{"compound": "LiNbO3-type zinc metatitanate", "system": "Ti-site Re (ReTi), site fraction 1/8", "method": "DFT-r2SCAN", "remark": "doubtful: differences from other cells or methods may come from unequal k-meshes, smearings or other settings", "largest spin moment on one atom [μB]": 1.627}
{"compound": "K4ZnCdPbSn", "space_group": "Cm", "method": "DFT-r2SCAN", "remark": "doubtful: the gap is so narrow that the bands may be inverted", "mean electron mass [m_e]": 0.50}
{"compound": "Mg3Y3PdAgAl", "space_group": "P-6", "method": "DFT-r2SCAN", "lattice constant a [Å]": 7.874, "lattice constant c [Å]": 3.849, "density [g/cm³]": 4.667, "mean distance to the nearest neighbour [Å]": 2.869, "mean distance from Pd to its 9 nearest neighbours [Å]": 2.976}
{"compound": "BaCuAs", "space_group": "I41md", "system": "P substituting for As, 1 in 10", "method": "DFT-r2SCAN", "lattice constant a [Å]": 4.456, "lattice constant c [Å]": 14.94, "mean distance from the doped site to its 3 nearest neighbours [Å]": 2.412, "change in volume per atom [%]": -0.657}
{"compound": "Mg2Y3In", "space_group": "P4/mmm", "system": "(110) surface, 5.3 Å film", "method": "DFT-r2SCAN", "calculated band gap [eV]": 0.0}
{"compound": "cotunnite-type zirconium dioxide", "space_group": "Pnma", "method": "DFT-PBEsol", "onset of strong absorption (10 per μm) [eV]": 4.573, "reflectance at 589 nm [%]": 20.01, "refractive index at 589 nm": 2.619, "extinction coefficient at 589 nm": 0.000, "extinction coefficient at 193 nm": 1.492, "experiment": "ZrO2 (phase not stated): refractive index = 2.2 (mean index)"}
{"compound": "FeSi (iron monosilicide)", "space_group": "Pm-3m", "method": "DFT-r2SCAN", "bulk modulus [GPa]": 268, "experiment": "bulk modulus = 225 GPa (powder, experimental equation of state to 67 GPa)"}
{"compound": "MoCS", "space_group": "Cmc21", "method": "DFT-PBEsol", "lattice constant a [Å]": 3.012, "lattice constant b [Å]": 10.09, "lattice constant c [Å]": 4.537, "density [g/cm³]": 6.742, "mean distance to the nearest neighbour [Å]": 1.880, "shortest distance between two atoms [Å]": 1.731}
{"compound": "Fe2Pd9Ni", "space_group": "P4/mmm", "method": "DFT-PBEsol", "density of states within about 0.4 eV of the Fermi level [states/eV per atom]": 1.133, "spin polarisation near the Fermi level [%]": -38.60, "largest spin moment on one atom [μB]": 3.282}
{"compound": "tetragonal ZnV2O4", "method": "vdW-DF2", "remark": "not the ground state", "density of states within about 0.4 eV of the Fermi level [states/eV per atom]": 0.629, "spin polarisation near the Fermi level [%]": 69.29, "largest spin moment on one atom [μB]": 1.705, "experiment": "ordered moment = 0.65 μB (for V, 1.8 K, neutron powder diffraction)"}
{"compound": "Nb7Ru (100)", "space_group": "I4/mmm", "system": "11.4 Å thick film", "method": "GAM", "work function [eV]": 4.3}
{"compound": "AuCu8", "system": "(101) film, approximately 10 Å thick, {311} in cubic notation, with palladium replacing the outermost copper", "method": "DFT-r2SCAN", "calculated band gap [eV]": 0.0}